Pt3TcO6 [Cmmm, #65] (biaxially strained by -1.5% in the (010) plane) was studied in AM05, where its calculated E_g equals 0.0 eV.

C6H10S2 [P2_1/c, #14] (biaxially strained by +1.5% in the (001) plane) was studied in DFT-LDA, where its calculated E_g equals 3.3 eV.

zincblende CdSe [F-43m, #216] (under uniaxial strain of +2.25% in the [111] direction) was studied in HSE06 hybrid DFT, where its calculated E_g equals 1.4 eV. When unstrained CdSe (sphalerite, F-43m) is measured, the band gap is 1.7 eV (300 K, direct).

TiSe2 [Pbcn, #60] was studied in rSCAN, where its calculated E_g equals 0.2 eV. In the lab, TiSe2 (1T, normal (undistorted) phase, P-3m1) shows a band gap of 0.08 eV (single crystal, ARPES).

TiSrN2O8 [C2/c, #15] was studied in TASK, where its calculated E_g equals 2.9 eV.

Within HSE06 hybrid DFT, SnAu4GeSb2 [Cmmm, #65] is found to have a calculated E_g of 0.0 eV.

MnN [I4/mmm, #139] was studied in PBEsol+DMFT, where its calculated E_g equals 0.0 eV.

Within HSE12s, AgPt2Mg6 [P-3m1, #164] is found to have a calculated E_g of 0.0 eV.

Pd2LaCaAs2 [P-3m1, #164] (biaxially strained by -2.25% in the (0001) plane) was studied in DFT (PBEsol), where its calculated E_g equals 0.0 eV.

Mo4W3Ta2 [P-3m1, #164] was studied in DFT-LDA, where its calculated E_g equals 0.0 eV.

Within OFR2, Bi2Ga2Au5Ag [P3m1, #156] is found to have a calculated E_g of 0.0 eV.

Within HSE06 hybrid DFT, CoNbSe2 [P-4m2, #115] (ε_biax = +3.6% in the (001) plane, all other strains zero) is found to have a calculated E_g of 0.0 eV.

PtAgB [P-3m1, #164] (under uniaxial strain of -1% in the [11-20] direction) was studied in HSE06 hybrid DFT, where its calculated E_g equals 0.0 eV.

Within r2SCAN meta-GGA, MnLi2SiSe4 [I-42m, #121] (biaxially strained by +1.5% in the (001) plane) is found to have a calculated E_g of 2.0 eV.

Rh5Os4 [I4/mmm, #139] (in the Os4Pt5 lattice) was studied in HSE06 hybrid DFT, where its calculated E_g equals 0.0 eV.

Ir3PdNi4 [Pmm2] (on the lattice of Co3PdNi4) was studied in DFT (PBEsol), where its calculated E_g equals 0.0 eV.

Within evGW0@r2SCAN, SiGe [P-6m2] (+1.5% biaxial strain in the (10-10) plane, other dimensions held) is found to have a calculated E_g of 0.9 eV. In experiments on Si0.5Ge0.5 (alloy, amorphous), the optical gap is 1.45 eV (film, hydrogenated a-Si,Ge:H, about 50 at.% Ge, glow discharge, Tauc plot).

Within HSE06 hybrid DFT, IrFeYSi2 [I-4m2, #119] is found to have a calculated E_g of 0.0 eV.

Sr3Mg3SeTeS4 [C2] was studied in BEEF-vdW, where its calculated E_g equals 2.2 eV.

Ag2Ga2STe3 [P1] (P1 order with 67% unlike pairs) was studied in HSE06 hybrid DFT, where its calculated E_g equals 1.4 eV.

ZnSr4 [I4/mmm, #139] was studied in HSE06 hybrid DFT, where its calculated E_g equals 0.0 eV.

Within LAK, CFN [Pmmn, #59] (under an applied pressure of 1.5 GPa) is found to have a calculated E_g of 5.9 eV.

Within DFT (PBEsol), Zr3Ni4Ge2Si2 [Immm] is found to have a calculated E_g of 0.0 eV.

InO [P41212] was studied in DFT (PBEsol), where its calculated E_g equals 2.4 eV.

Within DFT (PBEsol), Hg3Be3SeTe5 [P3m1, #156] ([0001] axis strained by +2%, remaining dimensions unchanged) is found to have a calculated E_g of 0.0 eV.

Within TPSS, Ti2NbAl9 [C2/m] is found to have a calculated E_g of 0.0 eV.

C3I3N3 [R-3c, #167] was studied in DFT-LDA, where its calculated E_g equals 1.8 eV.

Nb2NiO6 [P4_2/mnm, #136] was studied in HSE06 hybrid DFT (remark: doubtful: two programs disagree under PBEsol), where its calculated E_g equals 3.6 eV. In the lab, Nb2NiO6 (columbite-type orthorhombic, Pbcn) shows a band gap of 2.2 eV.

AlGa3P2As2 [Fmm2, #42] (ε_biax = +1.5% in the (100) plane, all other strains zero) was studied in HSE06 hybrid DFT, where its calculated E_g equals 1.9 eV.

orpiment (As2S3) [P2_1/c, #14] (under uniaxial strain of -1.2% in the [001] direction) was studied in r2SCAN+D3(BJ), where its calculated E_g equals 2.1 eV. Experiment gives unstrained As2S3 (monoclinic alpha (orpiment), P21/c) a band gap of 2.7 eV (optical absorption).

C4H20Cl6Ir2O6 [P-1, #2] (under uniaxial strain of +1.5% in the [100] direction) was studied in r2SCAN+D3(BJ), where its calculated E_g equals 2.5 eV.

ZnSiPSb [Cc, #9] (in the ZnSiPAs lattice) was studied in HSE06 hybrid DFT, where its calculated E_g equals 1.1 eV.